Calculated properties

DFT-r2SCAN gives the copper iron selenide CuFe2Se4 (Fd-3m) a shortest Cu–Se distance of 2.36 Å and a shortest Fe–Se distance of 2.50 Å.

DFT-r2SCAN gives Ca3Pd3Sn intermetallic (Cmcm) a Pd–Pd nearest-neighbor distance of 2.68 Å, a shortest Pd–Sn distance of 2.69 Å and a shortest Ca–Pd distance of 3.07 Å.

DFT-r2SCAN gives Sc5Sb4As (I4/mmm) an occupation n_3d per Sc atom of 1.8, a centroid of the occupied Sc 3d PDOS (EF = 0) of -2.21 eV, an occupation n_5s per Sb atom of 1.6, a centroid of the occupied Sb 5s PDOS (EF = 0) of -9.33 eV, an occupation n_5p per Sb atom of 4.0 and a centroid of the occupied Sb 5p PDOS (EF = 0) of -2.48 eV.

r2SCAN+rVV10 predicts that RaB2H6 (R3m) has a volume of 12 Å³ per atom.

DFT-r2SCAN gives NbVWRu intermetallic (F-43m) a shear modulus G of 116 GPa, a Young's modulus E of 301 GPa, a Poisson ratio (ν) of 0.30, a volumetric mass density of 11.8 g cm⁻³, a hydrostatic bulk modulus of 254 GPa and a universal anisotropy index A^U of 0.35.

r2SCAN+rVV10 gives rock-salt thallium monochloride a mean Bader atomic volume of thallium of 32.1 Å^3 and a mean Bader atomic volume of chlorine of 32.3 Å^3.

r2SCAN+rVV10 predicts that Tl2TeI6 (P2_1/c) has a mean Bader charge on thallium atoms of 0.63 e, a mean Bader charge on tellurium atoms of 0.89 e and a mean Bader charge on iodine atoms of -0.36 e.

DFT-r2SCAN predicts that γ-dimagnesium silicate has a ratio of bulk to shear moduli (K/G) of 1.49, a longitudinal sound velocity of 10.1 km s⁻¹, a transverse wave speed cT of 6.01 km s⁻¹, an average sound velocity of 6.65 km s⁻¹, a Debye temperature of 940 K and an amorphous limit of the lattice thermal conductivity of 2.8 W/mK. When it is measured, the longitudinal speed of sound is 9.81 km/s (spinel, 298 K, isotropic average from elastic moduli), the transverse speed of sound is 5.77 km/s (ringwoodite, anhydrous) and the Debye temperature is 1019 K (spinel (γ), 350 to 700 K, calorimetric, mean over 350-700 K, from heat capacity). When Mg2SiO4 (Pnma) is measured, the mean speed of sound is 5.553 km/s (measured elastic constants).